Simulation summary

A sheet of InYI6 (C2) (3 layers) was studied in MS1, where its calculated minimum direct energy gap equals 2.209 eV. The (010) face of CuFrAs (C2/m) (6.2 Å film) was studied in r2SCAN+D3(BJ)-ATM+SOC, where its calculated minimum direct energy gap equals 0.239 eV. The (110) surface of SrPo (Fm-3m) (11.9 Å film) was studied in DFT-HSE06, where its calculated minimum direct energy gap equals 1.598 eV. Within DFT-PBEsol, the (10-10) face of YSeF (P63/mmc) (10.5 Å film) is found to have a calculated minimum direct energy gap of 1.917 eV. A sheet of Mo2STe3 (C2/m) (1 layer) was studied in HISS+SOC, where its calculated minimum direct energy gap equals 1.371 eV. Within HSEsol, a sheet of ZrHfS3Se (C2/m) (3 layers) is found to have a calculated minimum direct energy gap of 1.520 eV and a hole eff. mass (directional harmonic avg.) of 0.238 m_0. The (100) surface of CsLi2Sb (Pmmn) (19.1 Å film) was studied in DFT (LDA), where its calculated minimum direct energy gap equals 0.946 eV. The (010) face of Hg4CdSeTe4 (Imm2) (4.6 Å film) was studied in TM, where its calculated minimum direct energy gap equals 1.128 eV. Within MGGAC, the (100) face of GaCsP (Immm) (7.7 Å film) is found to have a calculated minimum direct energy gap of 1.140 eV. The (11-20) face of Cd2KCsSb2 (P-3m1) (9.6 Å film) was studied in DFT-HSE06, where its calculated minimum direct energy gap equals 1.417 eV. Within DFT-PBEsol, the (010) face of ZnCa2O3 (Immm) (14.0 Å film) is found to have a calculated minimum direct energy gap of 2.747 eV. Within MVS, the (11-20) face of B4PAs2Sb (R3m) (6.8 Å film) is found to have a calculated minimum direct energy gap of 1.115 eV. A (100) film of MgK2GeSe4 (about 12 Å thick (on the ordered crystal's own axes), with Te for the outermost Se) was studied in DFT-HSE06, where its calculated minimum direct energy gap equals 2.572 eV. As measured, Bi2Se2Te (alloy, R-3m) has a band gap of 0.25 eV (ARPES at 10-80 K). Bi2Se2Te (R3m) was studied in HSE06+D3, where its calculated minimum direct energy gap equals 0.829 eV. Measurements on bulk CuAgS (room-temperature orthorhombic (beta), Cmc21) find a band gap of 1.25 eV (powder, 300 K, diffuse reflectance). Within DFT-PBEsol, the (100) face of CuAgS (Pnma) (7.9 Å film) is found to have a calculated minimum direct energy gap of 0.168 eV. In the lab, bulk Ag2SO3 (P21/c) shows an optical gap of 3.31 eV (powder, UV-vis diffuse reflectance). Within HSE12, the (001) face of Ag2SO3 (P21/c) (9.4 Å film) is found to have a calculated minimum direct energy gap of 4.764 eV. The (010) face of BiK3O4 (P-1) (12.3 Å film) was studied in HISS+SOC, where its calculated minimum direct energy gap equals 3.571 eV. In experiments on bulk ZrSnS3 (Pnma), the band gap is 1.21 eV (powder, optical measurement). Within HISS, the (010) face of ZrSnS3 (Pnma) (3.7 Å film) is found to have a calculated minimum direct energy gap of 3.180 eV. Within DFT-HSE06, the (11-20) face of SnPb4SeTe4 (R-3m) (9.0 Å film) is found to have a calculated minimum direct energy gap of 1.332 eV. A (100) film of Tl2HSBr (about 12 Å thick (on the ordered crystal's own axes)) was studied in DFT-PBEsol, where its calculated minimum direct energy gap equals 2.061 eV. Within HISS+SOC, a sheet of Sn4GeS5Se5 (Cm) (1 layer) is found to have a calculated minimum direct energy gap of 1.607 eV. The (010) face of GaIn4As4Sb (Imm2) (8.6 Å film) was studied in DFT-HSE06, where its calculated minimum direct energy gap equals 1.186 eV. Within HSEsol, a (11-20) film of ordered InP0.75As0.25 (about 10 Å thick ({110} on the underlying cubic axes), with N for the outermost As) is found to have a calculated minimum direct energy gap of 1.392 eV. The (11-20) face of AgNa4Cl5 (R-3m) (4.0 Å film) was studied in BLYP, where its calculated minimum direct energy gap equals 3.313 eV.